MACE-MPA-0 (machine-learned potential) predicts that Al3NPAs in P3m1 (+2% biaxial strain in the (0001) plane, other dimensions held) has a strain-induced change in total energy of 8.536 meV per atom and a ⟨σ_∥⟩ (tension positive) of 3.746 GPa.
MACE-MPA-0 (machine-learned potential) gives rock-salt NaCl a shear modulus (VRH average) of 13.94 GPa, a Hill-averaged Young's modulus of 34.16 GPa, an elastic modulus C11 of 42.82 GPa, an elastic modulus C12 of 9.70 GPa, an elastic modulus C44 of 12.42 GPa and a ν (Hill average) of 0.226. Experiment gives it a shear modulus of 14.8 GPa (isotropic-solid value), a Young's modulus of 40 GPa (polycrystal, hot forged), a C11 of 49.47 GPa (cubic, single crystal, 298 K), a C12 of 12.7 GPa (NaCl type, single crystal), a C44 of 13 GPa (single crystal) and a Poisson's ratio of 0.252 (rock salt, 295 K, Hill average of measured single-crystal constants, ultrasonic pulse).
PBE gives Ba2CaTeO6 in Fm-3m a static dielectric constant ε_0 of 22.5.
HSE06@PBE gives paraelectric LiNbO3 in R-3c a calculated band gap E_g of 4.53 eV. Experiment gives LiNbO3 (R3c) a band gap of 3.97 eV (optical absorption edge).
r2SCAN gives Pb2HfZrO6 in P4/mmm (remark: doubtful: it includes the strain energy of another functional's geometry) a heat of formation of -2.79 eV per atom.
MACE-MPA-0 (machine-learned potential) predicts that Ti2PbCaO6 in P4mm has a mean atomic volume of 13.7 Å^3/atom.
TASK gives Al2GaAs3 in I-4m2 ([001] axis strained by +2%, remaining dimensions unchanged) a directionally averaged hole effective mass (harmonic mean) of 0.246 mₑ.
r2SCAN gives HgNBr in P2_1/c (P = 4 GPa) an electron effective mass of 0.28 mₑ.
PET-OMat-S (machine-learned potential) predicts that elemental bismuth in Fm-3m has a shear modulus (VRH average) of 10.71 GPa, a Hill-averaged Young's modulus of 29.91 GPa, an elastic modulus C11 of 56.48 GPa, an elastic modulus C12 of 44.06 GPa and an elastic modulus C44 of 15.42 GPa. In experiments on Bi (R-3m), the shear modulus is 12 GPa (cast) and the Young's modulus is 31.7 GPa (298 K).
PBEsol predicts that Mn3Si in Fm-3m (remark: doubtful) has a mean atomic volume of 10.9 Å^3/atom. Measurements on it find a volume of 11.71 Å³/atom (diffraction).
LDA gives alpha-elemental tin (remark: without LO-TO splitting) a maximum zone-center phonon frequency (no LO-TO splitting) of 187 cm⁻¹. Experiment gives Sn (diamond cubic (alpha-Sn), Fd-3m) a highest zone-centre phonon of 198 cm⁻¹ (film, 300 K, Raman spectroscopy).
SevenNet-0 (machine-learned potential) gives Cd3SSeTe in P3m1 a bulk modulus of 40 GPa.
GFN1-xTB (tight binding) predicts that Si2CGe in Pmm2 (applied [100]–[001] shear of +6.75%) has an electronic density of states near the Fermi level (within about 0.2 eV) of 0.100 states/eV per atom, a strain-induced change in total energy of 15.71 meV per atom and a shear stress of 4.459 GPa.
PET-OMAD-S (machine-learned potential) gives SnMg2SiN4 in I-4 ((001) in-plane biaxial strain of +2%) a strain-induced change in total energy of 3.403 meV per atom and a ⟨σ_∥⟩ (tension positive) of 2.284 GPa.
PBE gives WTiTe8 in P422 a mean atomic volume of 29.8 Å^3/atom.
MACE-MPA-0 (machine-learned potential) predicts that CuGdCaO4 in I4mm has a softest optical mode frequency at q = 0 (negative if unstable) of 49.79 cm⁻¹.
LDA gives Mo4SSeTe6 in P3m1 a mean atomic volume of 22.2 Å^3/atom.
PBE gives InBAsSb in R3m an electronic density of states near the Fermi level (within about 0.2 eV) of 0.353 states/eV per atom and a Fermi velocity averaged over the Fermi surface of 8.657 10⁵ m/s.
SevenNet-0 (machine-learned potential) gives CeGd3O4 in Amm2 a mean atomic volume of 19.5 Å^3/atom.
PET-OMat-S (machine-learned potential) predicts that Nb2TaHfN4 in P2/m has a mean atomic volume of 11.2 Å^3/atom.
PBE+D3(BJ) gives wurtzite zinc(II) selenide in P6_3mc a mean atomic volume of 23.3 Å^3/atom. Experiment gives it a volume of 22.39 Å³/atom (diffraction).
r2SCAN predicts that KNaCl2 in P4/mmm has a theoretical density of 2.037 g/cm3, an average nearest-neighbour interatomic distance of 3.000 Å, a lattice constant a of 4.251 Å, a lattice parameter c of 5.999 Å and a mean K-site bond distance (CN = 6) of 3.004 Å. Experiment gives Na0.5K0.5Cl (alloy, Fm-3m) a density of 2.0368 g/cm³ (directly measured bulk density, includes Schottky defects).
r2SCAN predicts that Ge5Sn7 in P3m1 has a heat of formation of 0.09 eV per atom.
PBE gives PtCo2Fe in P2/m an electronic density of states near the Fermi level (within about 0.2 eV) of 0.894 states/eV per atom, a Fermi velocity averaged over the Fermi surface of 3.001 10⁵ m/s, a spin polarisation near the Fermi level of -60.58 % and a largest atomic spin magnetic moment of 2.727 μB.
PBEsol predicts that LiCs2AsI6 in P4/mmm (+3% biaxial strain parallel to (001), zero out-of-plane strain) has an average nearest-neighbour interatomic distance of 3.093 Å, a shortest Li–X distance (X in the first shell) of 2.937 Å and a maximum distance from Li to its first-shell neighbors of 3.174 Å.
MACE-MPA-0 (machine-learned potential) gives Al5Cr in P6_322 ((0001) in-plane biaxial strain of +0.75%) a mean atomic volume of 14.8 Å^3/atom.
PBEsol predicts that AlIn3Sb4 in P3m1 has a lattice constant a of 4.536 Å, a lattice parameter c of 14.93 Å, a theoretical density of 5.358 g/cm3 and an average nearest-neighbour interatomic distance of 2.763 Å.
PBE+D3(BJ) predicts that copper monoselenide in P4/nmm ((001) in-plane biaxial strain of +0.8%) has a mean atomic volume of 18.2 Å^3/atom. Measurements on unstrained CuSe (P63/mmc) find a volume of 19.31 Å³/atom (diffraction).
GFN1-xTB (tight binding) predicts that indium(III) arsenide in P4/mmm has a mean atomic volume of 22.3 Å^3/atom. Experiment gives InAs (F-43m) a volume of 27.79 Å³/atom (diffraction).
PBE+U gives Rb6Ni2O5 in P42/mnm a magnetic moment of 0.00 μB/atom.
WC predicts that rock-salt silver(I) bromide in Fm-3m ((111) in-plane biaxial strain of -1%) has a calculated band gap E_g of 0.45 eV. Measurements on unstrained AgBr (Fm-3m) find a band gap of 2.5 eV (powder, UV-vis diffuse reflectance).
PBE gives hcp cadmium metal (remark: doubtful) an average nearest-neighbour interatomic distance of 3.073 Å and a lattice parameter c of 5.532 Å. In experiments on it, a = 2.98, c = 5.62 Å (hexagonal).